Calculated properties

According to r2SCAN0, KSi2P3 in C2/c has a volume of 22.4 Å³/atom. In experiments on KSi2P3 (C2/c), the volume is 22.44 Å³/atom (296 K, diffraction).
At the r2SCANh level, cubic mercury telluride in F-43m shows a TO phonon at Γ of 102 cm⁻¹. Measurements on HgTe (F-43m) find a zone-centre TO phonon of 14.6 meV (zincblende, 4 K).
At the r2SCAN-L level, Bi2CdS4 in C2/m shows a volume of 25.2 Å³/atom.
According to DFT-HSE06, Lu5In3 in P63/mcm has a lattice constant a of 8.885 Å and a lattice constant c of 6.436 Å.
At the HSEsol level, Tl2CdSnSe4 in I-42m shows a calculated least direct gap of 0.96 eV. Measurements on it find a band gap of 1.32 eV (300 K, optical absorption).
According to revTPSS, In in I4/mmm has a volume of 25.1 Å³/atom. In experiments on it, the volume is 26.02 Å³/atom (diffraction).
At the revTPSS level, hcp chromium monohydride shows a volume of 6.6 Å³/atom.
At the r2SCANh level, khatyrkite (copper dialuminide) shows an energy of formation of -0.16 eV/atom. Measurements on it find a formation enthalpy of -9.75 kcal/mol, or -0.141 eV/atom (298 K).
According to DFT-PBE, rutile titanium dioxide (remark: of the electrons alone, at long wavelengths) has a refractive index of 2.80 and a birefringence of 0.278. In experiments on it, the refractive index is 2.75 (rutile, mean index) and the size of the birefringence is 0.29 (rutile, at 589 nm).
According to PBE0, manganese orthosilicate olivine has an energy of formation of -2.41 eV/atom. Experimentally, it has a formation enthalpy of -1730.5 kJ/mol (298 K).
At the DFT-HSE06 level, YGa in Cmcm shows an energy of formation of -0.75 eV/atom. Measurements on it find a formation enthalpy of -140 kJ/mol (powder, high-temperature direct synthesis calorimetry).
At the B3LYP level, alpha-zirconium monosilicide in Pnma shows an energy of formation of -0.81 eV/atom. In experiments on it, the formation enthalpy is -35.3 kcal/mol (B27, 298 K).